GeSO3 (P21/m); r2SCAN; mean electron mass: 0.89 electron masses
NaFeTiF6 (P321); PBE+U; largest spin moment on one atom: 3.800 μB
InC6 (P6/mmm); PET-OMat-S (machine-learned potential); elastic constant C44: 4.34 GPa
tetragonal AgGaS2; PET-OMAD-S+D3(BJ) (machine-learned potential); volume: 20.3 Å³ per atom [expt.: volume = 21.30 Å³/atom (diffraction)]
SnGeSi2O8 (Pmmm), +1.5% shear strain between [100] and [001]; SevenNet-0 (machine-learned potential); energy relative to the unstrained cell: 0.664 meV/atom; shear stress: 1.472 GPa
Zr3Mn (P4/mmm); PBE; calculated band gap: 0.00 eV
WN (P63mc), (10-10)-plane biaxial strain: +2.4%, cell clamped out of plane; PBE; density of states within about 0.2 eV of the Fermi level: 0.694 states/eV per atom; mean Fermi velocity: 3.883 10⁵ m/s
ordered Mg0.375Zn0.625S (Pm), (100) plane strained biaxially by +2%; LDA; hole mass (harmonic mean over directions): 0.484 m_e; energy relative to the unstrained cell: 5.608 meV/atom; mean in-plane stress, positive in tension: 2.348 GPa
TaZn2 (Cmmm); PBE; density of states within about 0.2 eV of the Fermi level: 0.292 states/eV per atom
ZrP2S6 (Fdd2); HSE06@PBE; calculated band gap: 3.19 eV
LuYNi2In (Amm2), +2% biaxial strain in the (100) plane; PBEsol; volume: 19.5 Å³ per atom
AuTlO2 (P63/mmc); PBEsol (remark: doubtful: it includes the strain energy of another functional's geometry); energy of formation: -0.40 eV per atom
GePb3 (P-4m2); LDA (remark: doubtful: it includes the strain energy of another functional's geometry); energy of formation: 0.34 eV per atom
tetragonal BaTiO3 (P4mm), -4.5% axial strain in the [001] direction; rigid-ion Morse (force field) (remark: doubtful); energy relative to the unstrained cell: 12.38 meV/atom; uniaxial stress, positive in tension: -7.177 GPa
PbGeCS (R3m); LDA; density of states within about 0.2 eV of the Fermi level: 0.474 states/eV per atom; mean Fermi velocity: 5.633 10⁵ m/s
MgSn2O5 (Cmcm), -1% uniaxial strain along [010]; PBE (remark: doubtful); hole mass (harmonic mean over directions): 1.886 m_e
Sn2HfZrO6 (R3m); PBEsol; density: 7.033 g/cm³; mean distance to the nearest neighbour: 2.059 Å; lattice constant a: 5.848 Å; lattice constant c: 14.42 Å
Li3LaBi2 (P-3m1), (0001) plane strained biaxially by +2%; PBE+D3(BJ); volume: 24.1 Å³ per atom [expt.: unstrained Li3LaBi2 (P-3m1): volume = 24.06 Å³/atom (200 K, diffraction)]
ordered GaP0.5Sb0.5 (P-4m2), (001) plane strained biaxially by +2%; PBE+D3(BJ) (remark: without LO-TO splitting); top optical phonon: 319 cm⁻¹
CoNi3Ge4 (Pm); PET-OMat-S (machine-learned potential); volume: 13.5 Å³ per atom
TaNbAsP (Cm), +0.75% axial strain in the [010] direction; PET-OMAD-S (machine-learned potential); energy relative to the unstrained cell: 0.589 meV/atom; uniaxial stress, positive in tension: 1.481 GPa
LuCu2In (Fm-3m), with the lattice vectors of LuAu2In; PBEsol; mean distance to the nearest neighbour: 2.943 Å; mean distance from the Cu site to its 8 nearest neighbours: 2.943 Å
SrCoCO2 (P4/mmm); revPBE; density of states within about 0.2 eV of the Fermi level: 0.648 states/eV per atom; spin polarisation near the Fermi level: -43.48 %; largest spin moment on one atom: 0.735 μB
In3GaP3Sb (Pmm2); PBEsol; volume: 25.9 Å³ per atom
B20 RhSn; LDA; volume: 16.5 Å³ per atom [expt.: volume = 16.90 Å³/atom (diffraction)]
Al3PAsSb (P3m1); LDA; mean electron mass: 0.33 electron masses
CuSn4 (I4/mmm); PBE; density of states within about 0.2 eV of the Fermi level: 0.459 states/eV per atom
SiC (Imm2), (001) plane strained biaxially by -3%; PBEsol; volume: 10.5 Å³ per atom [expt.: unstrained SiC (27-layer polytype, R3m): volume = 10.34 Å³/atom (diffraction)]
YAl2Si2 (P-3m1); PBE; density of states at the Fermi level: 0.322 states/eV per atom
Au3Cu3Sn2 (P-6m2); LDA (remark: doubtful: it includes the strain energy of another functional's geometry); energy of formation: 0.06 eV per atom
ordered PbS0.25Se0.75 (P4/mmm); PET-OMAD-S (machine-learned potential) (remark: without LO-TO splitting); top optical phonon: 166 cm⁻¹
SrBaTi2O6 (P4/mmm), (001) plane strained biaxially by -2%; PET-OMat-S (machine-learned potential); volume: 12.4 Å³ per atom